Task: estimate the HSEsol result for Ga1 In1 Se1 Te1 (P6₃mc).
Answer: calculated direct gap Eg^dir 1.26 eV, calculated density 5.42 g/cc and energy above the lowest-energy combination of other phases 34 meV per atom

Task: estimate the r²SCAN result for magnesium titanium nitride (MgTi₃N₄) (Pm-3m) (spin-orbit: if heavy).
Answer: ρ(300 K) for 8 nm × 8 nm wire (r2SCAN, SOC-corrected where applicable) 30.3 μΩ·cm

Q: What does r2SCAN, with independent particles give for magnesium bismuth nitride (Mg₃₆Bi₁₂N₁₁) (P4/mmm) (gap: HSE06, wavelength: 365, period: 100, width: 30, height: 150)?
A: The optical constant n of the film at a wavelength of 365 nm is 3.72 and the imaginary part of the film's refractive index at 365 nm is 2.47.

Q: What does r²SCAN give for the (321) surface of Ir3Ge7 (Im-3m)?
A: The surface energy is 1.04 J m-2.

Task: estimate the r²SCAN result for fergusonite neodymium niobate.
Answer: formation enthalpy -3.40 eV atom⁻¹

Q: What does HSE give for F1 Li3 Te1 (Pm-3m)?
A: The calculated electronic band gap is 3.59 eV.

Task: estimate the r²SCAN result for a (10-10)-oriented surface of intermetallic Dy₃GaSn₄ (P-6).
Answer: surface energy 0.66 J m-2

Q: What does r2SCAN+rVV10 give for gamma-germanium telluride?
A: The rigidity modulus is 33 GPa and the elastic modulus is 70 GPa.
In experiments on GeTe (R3m), the shear modulus is 20 GPa (resonant ultrasound spectroscopy at room temperature). In experiments on GeTe (rhombohedral, R3m), the Young's modulus is 58.5 GPa (ceramic, 300 K, derived from ultrasonic sound velocities).

Task: estimate the r²SCAN result for Be1 Pt6 Rh1 Si1 Ti1 (I4mm).
Answer: formation enthalpy -0.78 eV atom⁻¹

Q: What does r²SCAN give for K1 Na1 O14 Si4 Ta2 (Pc)?
A: The bulk elastic modulus is 88 GPa.

Q: What does HSE06+D3 give for mercury antimonide (HgSb₂) (R-3m)?
A: The calculated density is 8.45 g/cc and the energy above the lowest-energy combination of other phases is 134 meV per atom.

Q: What does PBE0 give for magnesium chloride (Fd-3m)?
A: The calculated electronic band gap is 7.67 eV.
As measured, MgCl2 (R-3m) has a band gap of 9.2 eV.

Q: What does DD-r2SCANH with spin-orbit coupling give for Cd3 S2 Se1 (Fdd2)?
A: The offset of the lowest direct gap above the band gap computed with DD-r²SCANH is 0.00 eV.

Task: estimate the r2SCAN+rVV10 result for a (341)-oriented surface of B4 Ge1 Se4 (I-4) (remark: may be polar).
Answer: surface energy 0.97 J m-2

Task: estimate the r²SCAN result for Hg1 O5 Si2 (P2₁/c).
Answer: rigidity modulus 16 GPa and elastic modulus 38 GPa

Task: estimate the r²SCAN result for intermetallic CoNi₄Be₈ (I4/mmm).
Answer: rigidity modulus 127 GPa and elastic modulus 308 GPa